[r²SCAN] Cs2GeF2Cl4 (I4/mmm), +1% (001) biaxial strain: atomic volume = 28.8 Å3/atom
[BLYP] FeSb2 (I4/mcm): atomic volume = 22.2 Å3/atom [lab value: FeSb2 (Pnnm): volume 20.32 Å³/atom (diffraction)]
[r²SCAN] HfPt2Au (I4/mmm), +0.5% (001) biaxial strain: atomic volume = 16.7 Å3/atom
[LAK] GaAlB2N4 (Pm), +3% biaxial strain in the (010) plane: atomic volume = 8.8 Å3/atom
[SevenNet-l3i5 (machine-learned potential)] Na2PbCdCl6 (R3): atomic volume = 27.8 Å3/atom
[r²SCAN] Zn3Sn (R-3m): atomic volume = 18.4 Å3/atom
[r²SCAN] CuIn4 (Pm-3m): atomic volume = 26.1 Å3/atom
[PBEsol] FeIr3 (P2/m): atomic volume = 13.5 Å3/atom
[PET-OMat-S (machine-learned potential)] Ca4TeSe3 (Pm-3m): atomic volume = 28.2 Å3/atom
[PBEsol+D3(BJ)] La2O2BrI (P4mm) (remark: doubtful: it relaxed to a cell whose proportions differ from the given one's by over 8%): atomic volume = 21.7 Å3/atom
[PET-OMat-S (machine-learned potential)] InAl2N3 (P3m1), -2% uniaxial deformation along [0001]: atomic volume = 12.2 Å3/atom
[HSE06] Ta2Pd (P4/nmm): atomic volume = 16.9 Å3/atom